Calculated properties

| Formula | Symmetry | Case | lab value | Method | Remark | Result |
|---|---|---|---|---|---|---|
| ordered In$_{0.5}$Ga$_{0.5}$Se | R3m | +3% biaxial strain in the (0001) plane, other dimensions held | - | PET-OMat-S+D3(BJ) (machine-learned potential) | - | strain energy 13.79 meV atom⁻¹; average in-plane normal stress (+ tensile, − compressive) 2.573 GPa |
| ordered Ga$_{0.5}$In$_{0.5}$N | Pmn2$_1$ | Pm order with 50% unlike pairs | - | GFN1-xTB (tight binding) | - | energy relative to the ordered P3m1 structure -13.52 meV atom⁻¹ |
| ordered Ba$_{1.5}$Sr$_{1.5}$MnN$_3$ | P$\bar{6}$ | +4.5% biaxial strain in the (0001) plane, other dimensions held | - | revPBE | - | magnetic moment per atom 0.15 μB/atom |
| palladium | Fm$\bar{3}$m | - | C44 71.7 GPa (fcc, 298 K), Poisson's ratio 0.393 (polycrystal, 291 K, cast), longitudinal speed of sound 4540 m/s (fcc, 293 K), transverse speed of sound 1900 m/s (fcc), Debye temperature 274 K (low-temperature value) | PBEsol | - | single-crystal elastic constant C44 77.25 GPa; ν$_H$ 0.379; longitudinal acoustic velocity (polycrystalline average) 4.769 km s⁻¹; polycrystalline transverse sound velocity 2.103 km s⁻¹; elastic Debye temperature θ$_D$ 289.7 K |
| ordered MgSe$_{0.25}$Te$_{0.75}$ | R3m | - | - | TPSS | doubtful: it includes the strain energy of another functional's geometry | heat of formation -1.01 eV atom⁻¹ |
| AuScBr4 | C2/m | - | - | LDA | doubtful: it includes the strain energy of another functional's geometry | heat of formation -1.33 eV atom⁻¹ |
| ordered Ge$_{0.5}$Si$_{0.5}$O$_2$ | C222$_1$ | -1% biaxial strain in the (010) plane | - | PBEsol | - | lowest zone-center optical phonon frequency (negative if imaginary) 61.96 cm⁻¹ |
| tin disulfide | - | two-dimensional structure, +1% uniaxial strain along a shortest lattice vector | - | r2SCAN+D3(BJ) | - | strain energy 0.890 meV atom⁻¹; σ$_{2D}$ (uniaxial, tensile positive) 0.729 N/m |
| ordered Mg$_{0.375}$Cd$_{0.5}$Hg$_{0.125}$Se | Pm | -1% biaxial strain in the (010) plane | - | LDA | - | lattice parameter a 7.212 Å; lattice parameter b 4.279 Å; length of lattice vector c 13.60 Å; D$_{calc}$ 5.360 g cm⁻³; average nearest-neighbour interatomic distance 2.557 Å; shortest Se–X distance (X in the first shell) 2.534 Å |
| NbO$_5$Ta | Pmn2$_1$ | +1.5% biaxial strain in the (010) plane, other dimensions held | - | PBE | - | calculated VBM–CBM gap 1.88 eV |
| GaAlAsSb | Pmm2 | - | - | LDA | - | cell volume per atom 25.1 Å³ per atom |
| B3AlN2As2 | P3m1 | on the lattice of B3AlN2P2 | - | r2SCAN | - | average nearest-neighbour interatomic distance 1.721 Å; mean radius of the first coordination shell around the arsenic site 1.951 Å |
| O$_6$ScY$_3$ | R3 | +1% biaxial strain in the (10-10) plane | - | LDA | doubtful | hole effective mass m$_h$* harmonically averaged over directions 2.241 m0 |
| Re4SSe5Te2 | Pm | - | - | PBE+D3(BJ) | - | heat of formation -0.15 eV atom⁻¹ |
| NbO$_6$Pb$_2$Zr | P4mm | - | - | PBE | - | electronic density of states near the Fermi level (within about 0.2 eV) 0.300 states/eV per atom |
| GeMgO$_6$Sc$_2$ | P2$_1$/c | at 5 GPa | - | PBEsol | without LO-TO splitting | highest optical phonon frequency at Γ 710 cm⁻¹ |
| N$_2$TiW | P$\bar{6}$m2 | +2% biaxial strain in the (0001) plane | - | PBEsol | - | lattice parameter a 2.924 Å; length of lattice vector c 5.353 Å; D$_{calc}$ 10.88 g cm⁻³; average nearest-neighbour interatomic distance 2.145 Å; shortest N–X distance (X in the first shell) 2.136 Å; longest N–neighbour distance in the first coordination sphere 2.173 Å |
| GeO$_6$Ti$_2$Zn | R3 | -3% biaxial strain in the (0001) plane | - | mBJ | doubtful | electron band mass 3.21 m0 |
| GaAlNSb | Cm | - | - | PET-MAD-S 1.6 (machine-learned potential) | - | cell volume per atom 18.4 Å³ per atom |
| niobium oxytribromide | C2/m | - | NbOBr3 (phase not stated): formation enthalpy -179.3 kcal/mol (298 K) | rVV10 | - | heat of formation -1.67 eV atom⁻¹ |
| ordered Ge$_{1.5}$Si$_{1.5}$N$_4$ | R3 | - | - | PET-MAD-S 1.6 (machine-learned potential) | - | lowest zone-center optical phonon frequency (negative if imaginary) 177.2 cm⁻¹ |
| ordered InTe$_{0.5}$Se$_{0.25}$S$_{0.25}$ | Pm | - | - | LDA | doubtful: the gap is so narrow that the bands may be inverted | electron band mass 0.06 m0 |
| InGaAl2O6 | R3 | - | - | MACE-MPA-0+D3(BJ) (machine-learned potential) | - | B$_0$ 207 GPa |
| ordered Si$_{2.5}$Ge$_{0.5}$N$_4$ | Pm | +3% biaxial strain in the (001) plane, other dimensions held | - | PBE0@PBE | - | calculated lowest direct band-gap energy E$_{dir}$ 5.793 eV |
| lanthanum yttrium sulfide | P3m1 | - | - | PBE | - | heat of formation -2.06 eV atom⁻¹ |
| Ca2GaTaO6 | I4/m | on the lattice of Sr2GaTaO6 | unstrained Ca2GaTaO6 (complex perovskite): static permittivity 25 (at microwave frequency) | PBEsol | - | static ε$_r$ 86.4 |
| O$_6$RuSr$_2$Ti | P4/mmm | +3% uniaxial strain along [100] | - | PBE | - | electronic density of states near the Fermi level (within about 0.2 eV) 0.369 states/eV per atom; strain energy 7.355 meV atom⁻¹; uniaxial stress (+ tensile, − compressive) 6.639 GPa |
| BGaInN$_3$ | P3m1 | - | - | PBEsol0 | - | calculated VBM–CBM gap 2.68 eV |
| hafnium oxide | P4$_2$/nmc | -0.75% biaxial strain in the (001) plane | HfO2 (phase not stated): band gap 6.0 eV (gate dielectric) | GW (G0W0@LDA) | - | calculated VBM–CBM gap 6.47 eV |
| α-PbO2-type titanium dioxide | - | - | TiO2 (P42/mnm): volume 10.38 Å³/atom (diffraction) | LDA | - | cell volume per atom 9.9 Å³ per atom |
| Al$_2$Co$_2$CuIr | P$\bar{4}$m2 | - | - | PBEsol | not the ground state | cell volume per atom 14.9 Å³ per atom |
| BiSe$_4$V | P3m1 | - | - | PBE+D3(BJ) | - | lattice parameter a 3.683 Å; length of lattice vector c 11.88 Å; D$_{calc}$ 6.848 g cm⁻³; average nearest-neighbour interatomic distance 2.695 Å |